DFT results

When Os2Ge3 (P-4c2) is calculated with r2SCAN, the ρ is 12.80 g/cm3, the mean nearest-neighbour (NN) spacing is 2.429 angstrom, the a is 5.778 angstrom, the cell length c is 9.300 angstrom and the average distance from the Os site to its first coordination shell is 2.538 angstrom. Measurements on it find a = 5.713, c = 9.205 Å (diffraction). Measurements on Os2Ge3 (orthorhombic Ru2Ge3 type, Pbcn) find a density of 12.82 g/cm³ (X-ray density).

We ran PBE+D3(BJ) on wurtzite zinc selenide (P63mc) and found that its ρ is 5.309 g/cm3, its mean nearest-neighbour (NN) spacing is 2.447 angstrom, its a is 3.987 angstrom, its cell length c is 6.560 angstrom and its closest interatomic contact involving zinc is 2.447 angstrom. As measured, it has a density of 5.266 g/cm³ (wurtzite) and a = 4.003, c = 6.54 Å (wurtzite).

When Pd (I4/mmm) is calculated with PBEsol, the ρ is 11.99 g/cm3, the mean nearest-neighbour (NN) spacing is 2.685 angstrom, the a is 3.226 angstrom, the cell length c is 2.831 angstrom and the closest interatomic contact involving palladium is 2.685 angstrom. In the lab, Pd (Fm-3m) shows a density of 12.02 g/cm³ (at STP).

When AlBiLu2O6 (I4/m) is calculated with PBEsol, the ρ is 9.038 g/cm3, the mean nearest-neighbour (NN) spacing is 1.994 angstrom, the a is 5.634 angstrom, the cell length c is 7.894 angstrom and the mean distance d_avg of the 6 nearest atoms from the Bi site is 2.272 angstrom.

When double perovskite cesium silver antimony chloride (Fm-3m) (-2% uniaxial strain along [001]) is calculated with PBE, the ρ is 3.704 g/cm3, the mean nearest-neighbour (NN) spacing is 2.895 angstrom, the minimum first-shell coordination distance d_min of Sb is 2.665 angstrom, the longest Sb bond length in the first coordination shell is 2.678 angstrom and the avg. transverse strain εT is 0.775 %.

We ran PBE+D3(BJ) on copper(II) chloride (P-3m1) and found that its ρ is 3.778 g/cm3, its mean nearest-neighbour (NN) spacing is 2.421 angstrom, its a is 3.497 angstrom, its cell length c is 5.581 angstrom and its closest interatomic contact involving copper is 2.421 angstrom. Measurements on CuCl2 (C2/m) find a density of 3.386 g/cm³ (anhydrous).

When cubic double perovskite InAgCs2I6 is calculated with r2SCAN, the ρ is 4.920 g/cm3, the mean nearest-neighbour (NN) spacing is 3.206 angstrom, the a is 11.91 angstrom and the mean distance d_avg of the 2 nearest atoms from the I site is 2.976 angstrom.

When ilmenite magnesium metastannate is calculated with LDA, the ρ is 5.777 g/cm3, the mean nearest-neighbour (NN) spacing is 2.024 angstrom, the a is 5.227 angstrom, the cell length c is 13.93 angstrom and the mean distance d_avg of the 6 nearest atoms from the Sn site is 2.071 angstrom. In experiments on it, a = 5.25, c = 14.09 Å (ilmenite, X-ray diffraction).

We ran PBE on Re2NiSn (Ama2) and found that its ρ is 14.80 g/cm3, its mean nearest-neighbour (NN) spacing is 2.592 angstrom, its a is 4.412 angstrom, its cell parameter along the b axis is 9.746 angstrom, its cell length c is 5.739 angstrom and its mean distance d_avg of the 12 nearest atoms from the Re site is 2.812 angstrom.

We ran PBEsol on Ge2ZrNbO6 (Pmm2) and found that its ρ is 5.259 g/cm3, its mean nearest-neighbour (NN) spacing is 1.987 angstrom, its a is 3.966 angstrom, its cell parameter along the b axis is 7.975 angstrom, its cell length c is 4.247 angstrom and its mean distance d_avg of the 5 nearest atoms from the Nb site is 1.981 angstrom.

When Cu3Au-type InLa3 (-2% biaxial strain in the (110) plane) is calculated with PBE, the ρ is 6.907 g/cm3, the mean nearest-neighbour (NN) spacing is 3.518 angstrom, the minimum first-shell coordination distance d_min of La is 3.518 angstrom, the longest La bond length in the first coordination shell is 3.650 angstrom and the relative change in the (110) interplanar spacing is 1.655 %.

We ran PBE on NbSiC2 (P-4m2) and found that its ρ is 4.820 g/cm3, its mean nearest-neighbour (NN) spacing is 1.974 angstrom, its a is 3.215 angstrom, its cell length c is 4.835 angstrom and its mean distance d_avg of the 4 nearest atoms from the Nb site is 2.095 angstrom.